Calculated properties

crystal & space group & theory & volume after relaxation with a machine-learning interatomic potential instead of DFT [Å³/atom] & MLFF formation energy E$_{form}$ of the MLFF-optimised structure without DFT re-optimisation [eV/atom] & ΔE$_{MLIP}$ vs. competing phases (MLIP-relaxed, not DFT-relaxed) [meV atom⁻¹] & measured \\
\hline
Cs$_{3}$TlF$_{6}$ & Ia$\bar{3}$d, #230 & a learned potential, on a structure that the potential relaxed and DFT didn't & 24.48 & -2.538 & 68 & Cs3TlF6 (I4/mmm): volume = 22.22 Å³/atom (diffraction) \\
Lu$_{7}$Y$_{2}$Pd$_{6}$Cu & P4mm, #99 & a learned potential, on a structure that the potential relaxed and DFT didn't & 21.20 & -0.750 & 18 & - \\
CsK$_{2}$PtGe$_{4}$ & Pmmn, #59 & a learned potential, on a structure that the potential relaxed and DFT didn't & 30.20 & -0.225 & 71 & - \\
BeP$_{2}$O$_{6}$ & P4$_{3}$2$_{1}$2, #96 & a learned potential, on a structure that the potential relaxed and DFT didn't & 11.46 & -2.632 & 16 & BeP2O6 (P21/c): volume = 11.51 Å³/atom (diffraction) \\
Cs3Pt2Ge2H & Cmcm & a learned potential, on a structure that the potential relaxed and DFT didn't & 33.40 & -0.260 & 64 & - \\
GeNbS$_{4}$ & P$\bar{3}$m1, #164 & a learned potential, on a structure that the potential relaxed and DFT didn't & 19.03 & -0.716 & 92 & - \\
K$_{2}$Hg$_{3}$Sn$_{2}$F$_{12}$ & C2/m, #12 & a learned potential, on a structure that the potential relaxed and DFT didn't & 16.50 & -2.375 & 12 & - \\
NaCaPtH$_{6}$ & F$\bar{4}$3m, #216 & a learned potential, on a structure that the potential relaxed and DFT didn't & 10.07 & -0.390 & 77 & - \\
SrS$_{4}$O$_{13}$ & P1, #1 & a learned potential, on a structure that the potential relaxed and DFT didn't & 14.45 & -1.671 & 32 & - \\
NaPdB & P$\bar{6}$m2, #187 & a learned potential, on a structure that the potential relaxed and DFT didn't & 16.50 & 0.187 & 369 & - \\
K$_{2}$Sn$_{2}$O$_{5}$ & Pnma, #62 & a learned potential, on a structure that the potential relaxed and DFT didn't & 14.80 & -1.781 & 171 & - \\
CaSn$_{2}$F$_{6}$ & P1, #1 & a learned potential, on a structure that the potential relaxed and DFT didn't & 15.40 & -2.996 & 10 & CaSn2F6 (P-1): volume = 16.73 Å³/atom (diffraction) \\